Computed values

Within r2SCAN+rVV10, CoInMn₂ (F4̄3m, #216) (remark: not the ground state) is found to have a volume of 14 Å³/atom. KLi2SbSe4 (I-42m) was studied in DFT (PBEsol), where its volume equals 27 Å³/atom. Within DFT (r2SCAN), AsBi₃Mg₂ (C2, #5) is found to have a volume of 31 Å³/atom. Within DFT (r2SCAN), Ba4Sr2Te5S (Cm) is found to have a volume of 40 Å³/atom. Within HISS, ordered Ta₂.₅Nb₀.₅Ru (I4/mmm, #139) is found to have a volume of 17 Å³/atom. AgNi₂PdSn₂ (Cmmm, #65) was studied in BEEF-vdW, where its volume equals 19 Å³/atom. ordered Mg₀.₅Hg₀.₅S (P4̄m2, #115) (under uniaxial strain of -1% in the [100] direction) was studied in PET-OMAD-S (machine-learned potential), where its volume equals 24 Å³/atom. PtS₂Se₂Ti (P3̄m1, #164) was studied in r2SCAN+D3(BJ), where its volume equals 21 Å³/atom. Within DFT (r2SCAN), CK₂N₂ (C2/m, #12) is found to have a volume of 18 Å³/atom. Within rVV10, C₃GePb (R3̄m, #166) is found to have a volume of 14 Å³/atom. Ir₃Ru (Cmmm, #65) was studied in DFT (r2SCAN), where its volume equals 14 Å³/atom. MgIn3 (Fmmm) was studied in hybrid DFT (HSE06), where its volume equals 25 Å³/atom. LaNi2As2 (P-3m1) was studied in DFT (PBEsol), where its volume equals 18 Å³/atom. Within DFT (r2SCAN), Hg₃SeTe₃Zn (R3m, #160) is found to have a volume of 32 Å³/atom. Within DFT (r2SCAN), In₃Rh₄Ti (P4/mmm, #123) is found to have a volume of 16 Å³/atom. Within DFT (r2SCAN), GeS₂ (P3₁21, #152) (+0.75% isotropic strain within the (0001) plane) is found to have a volume of 24 Å³/atom. In experiments on unstrained GeS2 (I-42d), the volume is 22.88 Å³/atom (diffraction). MgZrRu4 (F-43m) (+1% biaxial strain in the (001) plane) was studied in PET-OMAD-S (machine-learned potential), where its volume equals 16 Å³/atom. Within vdW-DF-cx, Br₂ILa (R3̄m, #166) is found to have a volume of 33 Å³/atom. Ba3Sr3P3ICl2 (Cm) was studied in SG4, where its volume equals 33 Å³/atom. Within DFT (LDA), CuAu-type CuInSe₂ (-1.5% isotropic strain within the (001) plane) is found to have a volume of 24 Å³/atom. Experimentally, unstrained CuInSe2 (I-42d) has a volume of 24.29 Å³/atom (diffraction). Within PET-OMat-S+D3(BJ) (machine-learned potential), Be₂HgTe₄Zn (P3m1, #156) is found to have a volume of 26 Å³/atom. BCo (I4₁/amd, #141) was studied in TPSS, where its volume equals 8 Å³/atom. When BCo (Pnma) is measured, the volume is 7.86 Å³/atom (diffraction). Sr2SnTe3 (Immm) was studied in DFT (PBEsol), where its volume equals 35 Å³/atom. Within EAM (force field), TaCo2Al (Fm-3m) is found to have a volume of 14 Å³/atom.